Computed values

## BaIr (R-3m)
LAK results
cell volume per atom: 38.5 A^3/atom

## Nb₂CuAl (I4/mmm, No. 139)
BLYP results
cell volume per atom: 16.6 A^3/atom

## CuAl (Pm-3m, No. 221)
PBEsol results
cell volume per atom: 13.0 A^3/atom
experiment: CuAl (C2/m): volume 14.03 Å³/atom (diffraction)

## ordered Sn₀.₄Ge₀.₃Si₀.₃ (Imm2, No. 44)
PBEsol results
cell volume per atom: 26.3 A^3/atom

## HfZrPt₂Se₄Te₄ (Cm, No. 8)
rVV10 results
cell volume per atom: 26.6 A^3/atom

## LiMgLaPd₂ (I-4m2, No. 119)
PBEsol results
cell volume per atom: 19.8 A^3/atom

## CaY₂P (R-3m, No. 166)
r2SCAN results
cell volume per atom: 32.0 A^3/atom

## HfAgGa (P-6m2, No. 187)
SCAN+rVV10 results
cell volume per atom: 17.3 A^3/atom

## Sr₂ScBiO₆ (I4/m, No. 87)
PBEsol results
cell volume per atom: 13.7 A^3/atom

## PdCuAl₂ (P4/mmm, No. 123)
HSE06 results
cell volume per atom: 13.7 A^3/atom

## C15 TaCr₂, biaxial ε∥ = +2.25%, (111) plane
PET-OMat-S (machine-learned potential) results
cell volume per atom: 14.2 A^3/atom
experiment: unstrained TaCr2 (P63/mmc): volume 14.11 Å³/atom (diffraction)

## RuCo₂Al₃ (P4/mmm, No. 123)
PBEsol results
cell volume per atom: 12.0 A^3/atom

## lithium tetrathioantimonate (Li₃SbS₄) (I-42m, No. 121)
SevenNet-l3i5 (machine-learned potential) results
cell volume per atom: 22.5 A^3/atom

## Ni5SbTe2 (I4/mmm), at 8 GPa
LDA results
cell volume per atom: 14.7 A^3/atom

## NiMoO₃ (R-3, No. 148)
PBEsol results
cell volume per atom: 9.9 A^3/atom

## ZnMgS2 (P4/mmm)
HSE06 results
cell volume per atom: 17.0 A^3/atom

## NaTlFe2O4 (C2)
PBEsol results
cell volume per atom: 17.5 A^3/atom

## SnSe2 (R-3m)
rVV10 results
cell volume per atom: 27.6 A^3/atom
experiment: SnSe2 (P-3m1): volume 25.73 Å³/atom (diffraction)

## V₆WSi (Pm-3, No. 200)
PET-OMat-S (machine-learned potential) results
cell volume per atom: 13.7 A^3/atom

## ZnRuAs (P4/nmm, No. 129)
HSEsol results
cell volume per atom: 15.4 A^3/atom

## K₃LuV₂O₈ (P-3m1, No. 164)
HSE06 results
cell volume per atom: 16.2 A^3/atom
experiment: volume 16.07 Å³/atom (293 K, diffraction)

## TiCu₂Al (P4/mmm, No. 123)
SG4 results
cell volume per atom: 13.6 A^3/atom
experiment: TiCu2Al (Fm-3m): volume 13.66 Å³/atom (diffraction)

## Cd₂ZnSe₃ (P3m1, No. 156)
PET-MAD-S 1.6 (machine-learned potential) results
cell volume per atom: 26.7 A^3/atom

## CsGaS₂-mC16 (C2/c, No. 15)
MACE-MPA-0 (machine-learned potential) results
cell volume per atom: 33.1 A^3/atom
experiment: volume 30.83 Å³/atom (diffraction)